| Crystal | Space group | Case | measured | Theory | Remark | Result |
|---|---|---|---|---|---|---|
| CdZn2Se2S | Cc, No. 9 | - | - | r2SCAN | - | volume 23.5 Å³/atom |
| Rb2LiAlF6 | P-3m1, No. 164 | -2% biaxial strain parallel to (11-20) | - | PBEsol | without LO-TO splitting | highest zone-center phonon 713 cm-1 |
| gurimite (barium orthovanadate) | - | - | - | PBEsol | - | lowest optical phonon at the zone centre (negative if imaginary) 29.17 cm⁻¹; mean electronic relative permittivity 4.032; long-wavelength refractive index (mean over directions) 2.008; birefringence (extraordinary less ordinary index) 0.013 |
| Zr2V3Mn | R-3m, No. 166 | - | - | MS0 | - | theoretical band gap 0.00 eV |
| Sn2Si2Ge | R3m | - | - | optB88-vdW | - | density of states within about 0.4 eV of the Fermi level 0.059 states/eV per atom |
| Pb4Bi2O | I4/mmm | - | - | r2SCAN+rVV10 | - | volume 28.9 Å³/atom |
| HfTi2S3Se3 | P3m1, No. 156 | - | - | HSE06+D3(BJ) | - | theoretical smallest direct gap 0.841 eV |
| RbKAg2Se2 | P4mm, No. 99 | - | - | PBEsol | doubtful | hole mass (harmonic mean over directions) 0.728 m_e |
| GeSi7 | P3m1 | -1.5% biaxial strain in the (10-10) plane | - | Tersoff (force field) | - | volume 19.9 Å³/atom |
| Mo3WO12 | Cm, No. 8 | at 4 gigapascals | - | PBEsol | doubtful | mean electronic relative permittivity 6.090; long-wavelength refractive index (mean over directions) 2.468 |
| ThCr2Si2-type SrCo2Si2 | - | - | - | HSE06 | - | density of states within about 0.2 eV of the Fermi level 0.203 states/eV per atom |
| AlB2-type BaGa2 | P6/mmm, No. 191 | - | - | PET-OMat-S (machine-learned potential) | - | highest zone-centre vibration of the computed cell 184.5 cm⁻¹ |
| Cs2KInBrCl3 | Pm | - | - | HLE16 | - | mean electronic relative permittivity 2.343; long-wavelength refractive index (mean over directions) 1.531 |
| ringwoodite (magnesium orthosilicate) | - | +1% biaxial strain parallel to (110) | unstrained Mg2SiO4 (Fd-3m): volume 9.36 Å³/atom (diffraction) | r2SCAN+D4 | - | volume 9.4 Å³/atom |
| Na2MgSnBr6 | R3, No. 146 | - | - | MACE-MPA-0 (machine-learned potential) | - | lowest optical phonon at the zone centre (negative if imaginary) 47.23 cm⁻¹ |
| Y3Zn2CdIn6 | C2/m | +2% uniaxial strain along [010] | - | HSE06 | - | volume 23.4 Å³/atom |